DFT results

TbFe2B2 (space group I4/mmm) was studied in DFT (PBEsol), where its volume equals 11.9 Å^3/atom. Na2ZnSiTe4 (space group I-4) was studied in r²SCAN+rVV10, where its volume equals 31.9 Å^3/atom. Within HSE06 hybrid DFT, SrLaON (space group P4/mmm) is found to have a volume of 17.8 Å^3/atom. Within r2SCAN meta-GGA, HfFe4P12 (space group Im-3) is found to have a volume of 13.5 Å^3/atom. NbI3Cl2 (space group Imm2) was studied in r²SCAN+rVV10, where its volume equals 38.0 Å^3/atom. CaBiI2 (space group R-3m) was studied in rev-vdW-DF2, where its volume equals 39.9 Å^3/atom. Within r²SCAN+rVV10, MgAu2F12 (space group P-4m2) is found to have a volume of 15.0 Å^3/atom. Mg7HgTa4O18 (space group P3) was studied in r²SCAN+rVV10, where its volume equals 11.0 Å^3/atom. Li3NHBr (space group R3m) was studied in r2SCAN meta-GGA, where its volume equals 12.2 Å^3/atom. Within r²SCAN+rVV10, ZrSCl (space group Cmcm) is found to have a volume of 23.3 Å^3/atom. SnBrCl (space group P3m1) was studied in r2SCAN meta-GGA, where its volume equals 33.6 Å^3/atom. Within r²SCAN+rVV10, AgBi5Te8 (space group C2/m) is found to have a volume of 33.9 Å^3/atom. Within r²SCAN+rVV10, Li2CuVS4 (space group P-42m) is found to have a volume of 22.8 Å^3/atom. BaRh2P2 (space group I4/mmm) was studied in optB86b-vdW, where its volume equals 19.5 Å^3/atom. RhPt (space group P4/mmm) was studied in r2SCAN meta-GGA, where its volume equals 14.5 Å^3/atom. Within r2SCAN meta-GGA, Na3MgPd2Cd4 (space group P4/mbm) is found to have a volume of 21.9 Å^3/atom. BaAg2S2 (space group P-3m1) was studied in r2SCAN meta-GGA, where its volume equals 24.1 Å^3/atom. When it is measured, the volume is 23.97 Å³/atom (diffraction). Within r2SCAN meta-GGA, Li2LaO2(OH) (space group P21/m) is found to have a volume of 12.0 Å^3/atom. Within r²SCAN+rVV10, KCu2S2 (space group I4/mmm) is found to have a volume of 18.7 Å^3/atom. Within r²SCAN+rVV10, AgLuS2 (space group P3m1) is found to have a volume of 22.1 Å^3/atom. Within r2SCAN meta-GGA, TaCoGe (space group F-43m) is found to have a volume of 15.1 Å^3/atom. Tl2O (space group R-3m) was studied in r²SCAN+rVV10, where its volume equals 22.7 Å^3/atom. When it is measured, the volume is 22.51 Å³/atom (diffraction). Li3TlSi (space group R3m) was studied in r2SCAN meta-GGA, where its volume equals 17.1 Å^3/atom. Within DFT (PBEsol), Mo2NH (space group R-3m) is found to have a volume of 9.1 Å^3/atom.